DFT results

wurtzite BP (P63mc), +1.6% biaxial strain in the (11-20) plane
functional: PBEsol on HSE06 bands + spin-orbit coupling
remark: doubtful
electron mobility (directional average, 300 K): 3096 cm²/(V s)
average in-plane electron mobility at 300 K (strain plane): 3391 cm²/(V s)
electron mobility μe normal to the strain plane at 300 K: 2508 cm²/(V s)
μp at 300 K (isotropic average): 3308 cm²/(V s)
average hole mobility in the strained plane at 300 K: 2111 cm²/(V s)
lab value: unstrained BP (sphalerite, low-temperature, F-43m): hole mobility = 70 cm²/(V s) (298 K); unstrained BP (zincblende, F-43m): electron mobility = 120 cm²/(V s)

ZnO (F-43m), +1.2% uniaxial strain along [110]
functional: PBEsol on HSE06 bands + spin-orbit coupling
electron mobility (directional average, 300 K): 313.8 cm²/(V s)
longitudinal electron mobility (parallel to stress, 300 K): 322.3 cm²/(V s)
μn (⊥ stress, avg., 300 K): 309.5 cm²/(V s)
lab value: unstrained ZnO (adamantine, P63mc): electron mobility = 200 cm²/(V s) (300 K, Hall mobility)

ordered In₀.₅Al₀.₅N (P3m1, No. 156)
functional: PBEsol on HSE06 bands + spin-orbit coupling
electron mobility (directional average, 300 K): 898.3 cm²/(V s)
in-plane (basal) electron mobility at 300 K: 863.6 cm²/(V s)
electron mobility (∥ c, 300 K): 967.6 cm²/(V s)
μp at 300 K (isotropic average): 34.57 cm²/(V s)
in-plane (ab) hole mobility at 300 K: 44.15 cm²/(V s)
μh (∥ c, 300 K): 15.42 cm²/(V s)

NaCl-type SrSe, uniaxial strain ε = -0.8% along [110]
functional: PBEsol on HSE06 bands + spin-orbit coupling
electron mobility (directional average, 300 K): 54.58 cm²/(V s)
longitudinal electron mobility (parallel to stress, 300 K): 54.61 cm²/(V s)
μn (⊥ stress, avg., 300 K): 54.57 cm²/(V s)

ordered Sc₀.₅Ga₀.₅N (P3m1, No. 156)
functional: PBEsol on HSE06 bands + spin-orbit coupling
electron mobility (directional average, 300 K): 676.6 cm²/(V s)
in-plane (basal) electron mobility at 300 K: 836.3 cm²/(V s)
electron mobility (∥ c, 300 K): 357.2 cm²/(V s)
average in-plane electron mobility at 300 K (strain plane): 836.3 cm²/(V s)
electron mobility μe normal to the strain plane at 300 K: 357.2 cm²/(V s)

antifluorite Na₂Se, (110) in-plane biaxial strain of +1%
functional: PBEsol on HSE06 bands + spin-orbit coupling
electron mobility (directional average, 300 K): 96.79 cm²/(V s)
average in-plane electron mobility at 300 K (strain plane): 96.47 cm²/(V s)
electron mobility μe normal to the strain plane at 300 K: 97.44 cm²/(V s)

ordered Mg₀.₅Hg₀.₅S (P4̄m2, No. 115)
functional: PBEsol on HSE06 bands + spin-orbit coupling
remark: doubtful
electron mobility (directional average, 300 K): 209.2 cm²/(V s)
in-plane (basal) electron mobility at 300 K: 207.6 cm²/(V s)
electron mobility (∥ c, 300 K): 212.5 cm²/(V s)
longitudinal electron mobility (parallel to stress, 300 K): 212.5 cm²/(V s)
μn (⊥ stress, avg., 300 K): 207.6 cm²/(V s)

CuAu-ordered GaAlN2 (P-4m2), +1.6% biaxial strain in the (001) plane
functional: PBEsol on HSE06 bands + spin-orbit coupling
electron mobility (directional average, 300 K): 1050 cm²/(V s)
average in-plane electron mobility at 300 K (strain plane): 1134 cm²/(V s)
μp at 300 K (isotropic average): 36.20 cm²/(V s)
average hole mobility in the strained plane at 300 K: 35.30 cm²/(V s)
out-of-plane hole mobility at 300 K (normal to the strain plane): 38.01 cm²/(V s)
lab value: Al0.5Ga0.5N (alloy, P63mc): electron mobility = 74 cm²/(V s) (film, 4.4e+18 carriers per cm³, n-type, Si-In co-doped); Al0.5Ga0.5N (alloy, wurtzite, P63mc): hole mobility = 2.7 cm²/(V s) (film, 2.2e+17 carriers per cm³, p-type, Mg-doped, on AlN/sapphire template)

AlAs, uniaxial strain ε = +3% along [001]
functional: PBEsol on HSE06 bands + spin-orbit coupling
electron mobility (directional average, 300 K): 473.9 cm²/(V s)
longitudinal electron mobility (parallel to stress, 300 K): 602.8 cm²/(V s)
μn (⊥ stress, avg., 300 K): 409.5 cm²/(V s)
μp at 300 K (isotropic average): 300.9 cm²/(V s)
300 K mobility of holes in the loading direction: 219.6 cm²/(V s)
300 K mobility of holes averaged over directions perpendicular to the stress: 341.5 cm²/(V s)
lab value: unstrained AlAs (zincblende, F-43m): electron mobility = 280 cm²/(V s) (300 K), hole mobility = 100 cm²/(V s)

zinc-blende ZnS (F4̄3m, No. 216)
functional: PBEsol on HSE06 bands + spin-orbit coupling
electron mobility (directional average, 300 K): 458.8 cm²/(V s)
μp at 300 K (isotropic average): 47.51 cm²/(V s)
lab value: electron mobility = 110 cm²/(V s) (295 K), hole mobility = 0.001 m²/(V s), or 10 cm²/(V s) (cubic, 298 K)

AlN, (101̄0) in-plane biaxial strain of +0.5%
functional: PBEsol on HSE06 bands + spin-orbit coupling
electron mobility (directional average, 300 K): 839.5 cm²/(V s)
average in-plane electron mobility at 300 K (strain plane): 780.5 cm²/(V s)
electron mobility μe normal to the strain plane at 300 K: 957.5 cm²/(V s)
μp at 300 K (isotropic average): 65.89 cm²/(V s)
average hole mobility in the strained plane at 300 K: 86.87 cm²/(V s)
out-of-plane hole mobility at 300 K (normal to the strain plane): 23.91 cm²/(V s)
lab value: unstrained AlN (P63mc): electron mobility = 426 cm²/(V s), hole mobility = 14 cm²/(V s) (298 K)

rutile SnO₂ (P4₂/mnm, No. 136), (001) in-plane biaxial strain of -1%
functional: PBEsol on HSE06 bands + spin-orbit coupling
electron mobility (directional average, 300 K): 326.0 cm²/(V s)
average in-plane electron mobility at 300 K (strain plane): 277.6 cm²/(V s)
electron mobility μe normal to the strain plane at 300 K: 422.9 cm²/(V s)
lab value: SnO2 (rutile, P42/mnm): electron mobility = 240 cm²/(V s) (highest reported, undoped)

BeZnS₂ (P3m1, No. 156), (0001) in-plane biaxial strain of -1.5%
functional: PBEsol on HSE06 bands + spin-orbit coupling
electron mobility (directional average, 300 K): 86.24 cm²/(V s)
average in-plane electron mobility at 300 K (strain plane): 88.63 cm²/(V s)
electron mobility μe normal to the strain plane at 300 K: 81.46 cm²/(V s)
μp at 300 K (isotropic average): 58.50 cm²/(V s)
average hole mobility in the strained plane at 300 K: 68.59 cm²/(V s)
out-of-plane hole mobility at 300 K (normal to the strain plane): 38.33 cm²/(V s)

rhombohedral Al₄C₃, uniaxial strain ε = +1.6% along [0001]
functional: PBEsol on HSE06 bands + spin-orbit coupling
electron mobility (directional average, 300 K): 304.3 cm²/(V s)
longitudinal electron mobility (parallel to stress, 300 K): 209.2 cm²/(V s)
μn (⊥ stress, avg., 300 K): 351.8 cm²/(V s)
μp at 300 K (isotropic average): 23.66 cm²/(V s)
300 K mobility of holes in the loading direction: 10.49 cm²/(V s)
300 K mobility of holes averaged over directions perpendicular to the stress: 30.24 cm²/(V s)

cubic perovskite KMgH₃, uniaxial strain ε = -1.5% along [111]
functional: PBEsol on HSE06 bands + spin-orbit coupling
electron mobility (directional average, 300 K): 956.1 cm²/(V s)
longitudinal electron mobility (parallel to stress, 300 K): 994.7 cm²/(V s)
μn (⊥ stress, avg., 300 K): 936.9 cm²/(V s)
μp at 300 K (isotropic average): 211.7 cm²/(V s)
300 K mobility of holes in the loading direction: 218.8 cm²/(V s)
300 K mobility of holes averaged over directions perpendicular to the stress: 208.1 cm²/(V s)

Na₂Te (Fm3̄m, No. 225)
functional: PBEsol on HSE06 bands + spin-orbit coupling
electron mobility (directional average, 300 K): 134.4 cm²/(V s)
longitudinal electron mobility (parallel to stress, 300 K): 134.4 cm²/(V s)
μn (⊥ stress, avg., 300 K): 134.4 cm²/(V s)